{"formula": "lead sulfide", "sg": "P21/m", "observed": "PbS (cubic, Fm-3m): density = 7.6 g/cm³ (298 K)", "xc": "r2SCAN", "a-axis length [Å]": 5.943, "lattice constant b [Å]": 4.012, "c-axis length [Å]": 10.16, "ρ [g/cm^3]": 6.559, "mean NN distance [Å]": 2.725, "lattice parameter β (conventional cell) [deg]": 90.16}
{"formula": "Pd2InHf", "sg": "Cmmm", "xc": "r2SCAN", "a-axis length [Å]": 4.764, "lattice constant b [Å]": 4.767, "c-axis length [Å]": 6.381, "ρ [g/cm^3]": 11.60, "mean NN distance [Å]": 2.830, "average bond length from Hf to its 8 closest atoms [Å]": 2.792}
{"formula": "monoclinic Ga2S3", "sg": "Cc", "case": "+2.4% biaxial strain in the (001) plane", "observed": "Ga2S3 (Cc): a = 11.121, b = 6.409, c = 7.012 Å (powder, synchrotron X-ray diffraction, on the paper's own axes); unstrained Ga2S3 (Cc): density = 3.7 g/cm³", "xc": "r2SCAN", "a-axis length [Å]": 11.52, "lattice constant b [Å]": 6.613, "c-axis length [Å]": 7.052, "ρ [g/cm^3]": 3.425, "maximum first-shell bond length around gallium [Å]": 2.352, "relative change in the (001) interplanar spacing [%]": -0.835}
{"formula": "Ga2AsSb", "sg": "P-4m2", "case": "(001) in-plane biaxial strain of +1.5%", "xc": "r2SCAN", "a-axis length [Å]": 4.242, "c-axis length [Å]": 11.62, "ρ [g/cm^3]": 5.337, "mean NN distance [Å]": 2.557, "distance from gallium to the closest atom in its first coordination shell [Å]": 2.511, "maximum first-shell bond length around gallium [Å]": 2.632}
{"formula": "Ba2SrTeO6", "sg": "R-3", "xc": "PBEsol", "a-axis length [Å]": 6.103, "c-axis length [Å]": 14.62, "ρ [g/cm^3]": 6.190, "mean NN distance [Å]": 2.144}
{"formula": "chalcopyrite magnesium germanium arsenide", "xc": "PBEsol", "a-axis length [Å]": 5.971, "c-axis length [Å]": 11.04, "ρ [g/cm^3]": 4.164, "mean NN distance [Å]": 2.481}
{"formula": "rutile VO2", "sg": "P42/mnm", "observed": "a = 4.54 Å (rutile, X-ray diffraction), density = 4.65 g/cm³ (C4 (rutile type))", "xc": "r2SCAN", "a-axis length [Å]": 4.540, "c-axis length [Å]": 2.831, "ρ [g/cm^3]": 4.721, "mean NN distance [Å]": 1.910}
{"formula": "Al3NP2", "sg": "P-4m2", "case": "+3% uniaxial strain parallel to [001]", "xc": "r2SCAN", "a-axis length [Å]": 3.592, "c-axis length [Å]": 15.47, "ρ [g/cm^3]": 2.610, "mean NN distance [Å]": 2.171, "distance from nitrogen to the closest atom in its first coordination shell [Å]": 2.022, "maximum first-shell bond length around nitrogen [Å]": 2.026}
{"formula": "chalcopyrite CuBS2", "observed": "a = 5.044, c = 8.947 Å (powder X-ray diffraction)", "xc": "PBEsol", "a-axis length [Å]": 4.946, "c-axis length [Å]": 9.012, "ρ [g/cm^3]": 4.172, "mean NN distance [Å]": 2.014}
{"formula": "strontium palladium platinum germanide (Sr2PdPtGe6)", "sg": "Amm2", "xc": "PBEsol", "a-axis length [Å]": 6.308, "lattice constant b [Å]": 6.351, "c-axis length [Å]": 10.11, "ρ [g/cm^3]": 7.486, "mean NN distance [Å]": 2.645}
{"formula": "hcp iridium", "sg": "P63/mmc", "case": "(11-20) in-plane biaxial strain of +3.6%", "observed": "unstrained Ir (cubic, Fm-3m): density = 22.5 g/cm³", "xc": "r2SCAN", "a-axis length [Å]": 2.790, "c-axis length [Å]": 4.579, "ρ [g/cm^3]": 21.31, "mean NN distance [Å]": 2.670, "distance from iridium to the closest atom in its first coordination shell [Å]": 2.670, "maximum first-shell bond length around iridium [Å]": 2.807}
{"formula": "MoPd5 intermetallic", "sg": "P-62m", "xc": "r2SCAN", "a-axis length [Å]": 4.801, "c-axis length [Å]": 4.460, "ρ [g/cm^3]": 11.71, "mean NN distance [Å]": 2.735}
{"formula": "WPt5", "sg": "R32", "xc": "r2SCAN", "a-axis length [Å]": 4.815, "c-axis length [Å]": 13.66, "ρ [g/cm^3]": 21.05, "mean NN distance [Å]": 2.772}
{"formula": "stannite Cu2HgGeS4", "observed": "a = 5.48, c = 10.532 Å (powder X-ray diffraction), density = 5.5339 g/cm³ (low-temperature tetragonal, calculated from X-ray cell)", "xc": "r2SCAN", "a-axis length [Å]": 5.507, "c-axis length [Å]": 10.49, "ρ [g/cm^3]": 5.515, "mean NN distance [Å]": 2.304, "distance from mercury to the closest atom in its first coordination shell [Å]": 2.567, "maximum first-shell bond length around mercury [Å]": 2.567}
{"formula": "strontium antimonide (SrSb2)", "sg": "P21/m", "observed": "a = 4.887, b = 4.28, c = 9.177 Å (experimental cell quoted from ICSD entry 52307, on the paper's own axes)", "xc": "PBEsol", "a-axis length [Å]": 4.836, "lattice constant b [Å]": 4.322, "c-axis length [Å]": 8.947, "ρ [g/cm^3]": 6.032, "mean NN distance [Å]": 3.074, "average bond length from Sr to its 10 closest atoms [Å]": 3.459}
{"formula": "Al4PAs3", "sg": "P-4m2", "case": "(001) in-plane biaxial strain of +2%", "xc": "r2SCAN", "a-axis length [Å]": 4.057, "c-axis length [Å]": 11.02, "ρ [g/cm^3]": 3.328, "mean NN distance [Å]": 2.446, "distance from arsenic to the closest atom in its first coordination shell [Å]": 2.465, "maximum first-shell bond length around arsenic [Å]": 2.467}
{"formula": "ZrAuAl2 intermetallic", "sg": "P4/mmm", "xc": "r2SCAN", "a-axis length [Å]": 4.176, "c-axis length [Å]": 3.985, "ρ [g/cm^3]": 8.174, "mean NN distance [Å]": 2.886}
{"formula": "magnesium zinc oxide (MgZn3O4)", "sg": "Cmmm", "case": "-0.8% uniaxial strain parallel to [100]", "xc": "r2SCAN", "a-axis length [Å]": 5.972, "lattice constant b [Å]": 8.549, "c-axis length [Å]": 3.017, "ρ [g/cm^3]": 6.133, "mean NN distance [Å]": 2.116, "distance from oxygen to the closest atom in its first coordination shell [Å]": 2.103}
{"formula": "Ag7Sn intermetallic", "sg": "Fm-3m", "case": "(111) in-plane biaxial strain of +1%", "xc": "r2SCAN", "a-axis length [Å]": 8.352, "ρ [g/cm^3]": 9.963, "mean NN distance [Å]": 2.936, "distance from silver to the closest atom in its first coordination shell [Å]": 2.936, "maximum first-shell bond length around silver [Å]": 2.970, "relative change in the (111) interplanar spacing [%]": -0.755}
{"formula": "In5As2Sb3", "sg": "Imm2", "case": "-1.5% biaxial strain in the (001) plane", "xc": "r2SCAN", "a-axis length [Å]": 4.446, "lattice constant b [Å]": 22.25, "c-axis length [Å]": 6.458, "ρ [g/cm^3]": 5.662, "mean NN distance [Å]": 2.709, "distance from indium to the closest atom in its first coordination shell [Å]": 2.645}
{"formula": "Pb4MgS3Se2", "sg": "I4mm", "xc": "HSE06", "a-axis length [Å]": 4.212, "c-axis length [Å]": 29.72, "ρ [g/cm^3]": 6.975, "mean NN distance [Å]": 2.754}
{"formula": "indium bismuth selenide (In2BiSe)", "sg": "R-3m", "xc": "PBEsol", "a-axis length [Å]": 4.173, "c-axis length [Å]": 21.56, "ρ [g/cm^3]": 7.931, "mean NN distance [Å]": 2.970}
{"formula": "HfAgZn intermetallic", "sg": "P4/nmm", "xc": "r2SCAN", "a-axis length [Å]": 3.148, "c-axis length [Å]": 10.75, "ρ [g/cm^3]": 10.96, "mean NN distance [Å]": 2.761}
{"formula": "SnTaNbO6", "sg": "Cm", "case": "+0.5% biaxial strain in the (001) plane", "xc": "HSE06", "a-axis length [Å]": 9.998, "lattice constant b [Å]": 3.858, "c-axis length [Å]": 7.688, "ρ [g/cm^3]": 5.977, "mean NN distance [Å]": 1.901, "distance from tin to the closest atom in its first coordination shell [Å]": 2.174}
{"formula": "Pb2Cd2S3Te", "sg": "Pm", "case": "+3% uniaxial strain along [010]", "xc": "r2SCAN", "a-axis length [Å]": 7.329, "lattice constant b [Å]": 4.427, "c-axis length [Å]": 7.564, "ρ [g/cm^3]": 5.843, "mean NN distance [Å]": 2.629, "distance from lead to the closest atom in its first coordination shell [Å]": 2.755}
{"formula": "aluminum bismuth sulfide (AlBiS2)", "sg": "C2/c", "xc": "r2SCAN", "a-axis length [Å]": 16.51, "lattice constant b [Å]": 3.518, "c-axis length [Å]": 6.122, "ρ [g/cm^3]": 5.651, "mean NN distance [Å]": 2.499, "lattice parameter β (conventional cell) [deg]": 97.38}
{"formula": "YRhIn2 intermetallic", "sg": "Cmcm", "case": "(100) in-plane biaxial strain of -0.8%", "xc": "r2SCAN", "a-axis length [Å]": 4.423, "lattice constant b [Å]": 10.09, "c-axis length [Å]": 7.703, "ρ [g/cm^3]": 8.140, "mean NN distance [Å]": 2.760, "distance from yttrium to the closest atom in its first coordination shell [Å]": 2.835}
{"formula": "AuPbTeF", "sg": "P4/nmm", "case": "under an applied pressure of 6 GPa", "xc": "r2SCAN", "a-axis length [Å]": 4.135, "c-axis length [Å]": 9.623, "ρ [g/cm^3]": 11.12, "mean NN distance [Å]": 2.696, "average nearest-neighbor distance at the 8-coordinate Au site [Å]": 2.896}
{"formula": "cobalt aluminum germanide (Co2Al2Ge)", "sg": "P-3m1", "xc": "r2SCAN", "a-axis length [Å]": 3.944, "c-axis length [Å]": 4.907, "ρ [g/cm^3]": 6.140, "mean NN distance [Å]": 2.409}
{"formula": "Hf3Rh6Zn2Ga intermetallic", "sg": "Immm", "xc": "r2SCAN", "a-axis length [Å]": 4.394, "lattice constant b [Å]": 6.284, "c-axis length [Å]": 13.17, "ρ [g/cm^3]": 12.36, "mean NN distance [Å]": 2.692, "distance from zinc to the closest atom in its first coordination shell [Å]": 2.704}
{"formula": "fluorosulfuryl azide", "sg": "Cc", "observed": "a = 7.002, b = 13.512, c = 5.017 Å (150 K, X-ray diffraction, on the paper's own axes)", "xc": "r2SCAN+D3(BJ)", "remark": "doubtful: two programs disagree under rVV10", "a-axis length [Å]": 6.908, "lattice constant b [Å]": 13.35, "c-axis length [Å]": 4.940}
{"formula": "cobalt hafnium niobium silicide (Co4HfNbSi4)", "sg": "Cmmm", "xc": "r2SCAN", "a-axis length [Å]": 5.162, "lattice constant b [Å]": 9.618, "c-axis length [Å]": 5.163, "ρ [g/cm^3]": 8.027, "mean NN distance [Å]": 2.332, "distance from silicon to the closest atom in its first coordination shell [Å]": 2.207}